In3P2As (space group Pmn21, orthorhombic) was studied in PBEsol+D3(BJ) (remark: doubtful: it includes the strain energy of another functional's geometry), where its E_f equals -0.1 eV/atom.
Within PET-MAD-S 1.6 (machine-learned potential), half-Heusler yttrium palladium bismuthide (+3% uniaxial deformation along [110]) is found to have an elastic strain energy of 7.034 meV/atom and a σ_uniaxial (tensile > 0) of 2.988 GPa.
Within GGA-PBEsol, ZrVCSi (space group R3m, rhombohedral) (in the unit cell of ZrTaCSi) is found to have a magnetization M of 0.1 Bohr magnetons per atom.
Within PBE+D2, orthorhombic silicon(IV) sulfide is found to have a conduction-band effective mass of 0.91 mₑ.
Within r²SCAN, Be2Ge (space group Fm-3m, cubic) (biaxially strained by +2.25% in the (110) plane) is found to have an average volume per atom of 13 Å³/atom.
CoPt2NiSi4 (space group Pm, monoclinic) (biaxially strained by +1.5% in the (001) plane) was studied in LDA, where its calculated bandgap equals 0.0 eV.
ordered In0.5Ga0.5S (space group P3m1, trigonal) was studied in HSE06@PBE, where its calculated smallest valence-to-conduction band gap at the same k-point equals 1.815 eV.
Within HSE06@PBE, a 2D sheet of ordered W0.5Mo0.5Se2 (uniaxial Δa/a0 = +2.4%, with a the shortest lattice vector) is found to have a calculated bandgap of 2.0 eV.
Within PET-OMAD-S (machine-learned potential), Al6P5As (space group Cm) is found to have an E_f of -0.5 eV/atom.
Within HSE, AlInO3 (space group P63/mmc, hexagonal) (in the unit cell of ScInO3) is found to have a calculated smallest valence-to-conduction band gap at the same k-point of 3.045 eV.
Ti7NbC4 (space group R3m) was studied in GGA-PBE, where its average volume per atom equals 14 Å³/atom.
Within RPBE, ordered Hf0.4Zr0.6O2 (space group R-3m, rhombohedral) (biaxially strained by +2% in the (0001) plane) is found to have a conduction-band effective mass of 0.90 mₑ.
CaFeSi2O6 (space group C2/c, monoclinic) (ferromagnetic (001) sheets with alternating magnetization) was studied in AM05, where its max. atomic spin moment ms equals 3.557 μ_B.
Within GGA-PBE, Cr3P (space group I-4, tetragonal) (+1.5% equibiaxial strain in (001), other strain components zero) (remark: doubtful) is found to have an elastic strain energy of 8.906 meV/atom and a mean biaxial stress (tension positive) of 7.809 GPa.
Within GGA-PBE, lead ferrotantalate (space group P4/mmm, tetragonal) is found to have a max. atomic spin moment ms of 3.518 μ_B. Experimentally, Pb2FeTaO6 (alloy, R3m) has an ordered moment of 3.08 μB (for Fe, 10 K, neutron powder diffraction).
Within AM05, ordered PbZr0.5Ti0.5O3 (space group P4mm, tetragonal) (biaxially strained by +1.6% in the (001) plane) is found to have an elastic strain energy of 3.451 meV/atom and a mean biaxial stress (tension positive) of 2.740 GPa.
ordered NbS0.5Se1.5 (space group P3m1, trigonal) was studied in PBE+D3(BJ), where its E_f equals -0.9 eV/atom.
Si2GeO6 (space group C2) (+0.5% uniaxial strain along [010]) was studied in GGA-PBE, where its unit-cell parameter a equals 8.775 Å, its b equals 5.019 Å, its c-axis length equals 5.557 Å, its mass density equals 3.050 g/cm^3, its avg. NN distance rNN equals 1.642 Å and its shortest Ge–X distance (X in the first shell) equals 1.744 Å.
Within GGA-PBE, GaAlNP (space group R3m) is found to have a lowest zone-center optical phonon frequency (negative if imaginary) of 117.5 cm⁻¹.
Within GGA-PBE, Ni3In2 (space group R-3m, rhombohedral) is found to have an E_f of -0.1 eV/atom.
Within r²SCAN, YGaAlN3 (space group Imm2, orthorhombic) (4 GPa) is found to have a calculated bandgap of 2.2 eV.
Within GGA-PBE, vanadium(II) oxide (space group I4/mmm, tetragonal) (sheared by +5.4% between the [110] and [001] axes) is found to have a magnetization M of 0.0 Bohr magnetons per atom.
MnFe2Pt4Ni5 (space group Pmm2, orthorhombic) (biaxially strained by -1% in the (100) plane) was studied in SevenNet-l3i5 (machine-learned potential), where its elastic strain energy equals 1.556 meV/atom and its mean biaxial stress (tension positive) equals -1.998 GPa.
Within GGA-PBEsol, Cu3TaAs2I2 (space group Cmm2, orthorhombic) is found to have a lowest zone-center optical phonon frequency (negative if imaginary) of 55.28 cm⁻¹.
iridium was studied in LDA (remark: doubtful), where its avg. NN distance rNN equals 2.705 Å and its mean Ir-site bond distance (CN = 12) equals 2.705 Å.
Within PBE+D3(BJ), ordered WS1.2Se0.8 (space group Cm, monoclinic) (biaxially strained by -1.6% in the (001) plane) is found to have a calculated bandgap of 0.8 eV.
niobium(IV) oxide (space group I41/amd, tetragonal) was studied in r²SCAN, where its unit-cell parameter a equals 4.013 Å, its c-axis length equals 8.805 Å, its mass density equals 5.852 g/cm^3, its avg. NN distance rNN equals 2.007 Å, its shortest O–X distance (X in the first shell) equals 2.007 Å and its distance from O to its farthest first-shell neighbor equals 2.152 Å. When NbO2 (I41/a) is measured, the density is 5.9 g/cm³ (single crystal, 293 K).
Within HSE06@PBE, cubic lanthanum aluminum oxide is found to have a calculated bandgap of 5.2 eV. In the lab, LaAlO3 (perovskite, R-3c) shows a band gap of 5.6 eV.
Within GGA-PBEsol, CaCd (space group R-3m, rhombohedral) is found to have an average volume per atom of 30 Å³/atom.
ordered Sr0.5Ca0.5Hf0.5Ti0.5O3 (space group F-43m, cubic) (in the unit cell of SrCaHfFeO6) was studied in GGA-PBE, where its avg. NN distance rNN equals 2.097 Å and its mean Ti-site bond distance (CN = 6) equals 1.914 Å.
LuVMo2 (space group P2/m) was studied in GGA-PBEsol, where its mean Lu-site bond distance (CN = 14) equals 3.002 Å.
Within GGA-PBEsol, ScCu2AlO4 (space group C2/m) (+1% biaxial strain in the (001) plane) is found to have a calculated smallest valence-to-conduction band gap at the same k-point of 1.985 eV.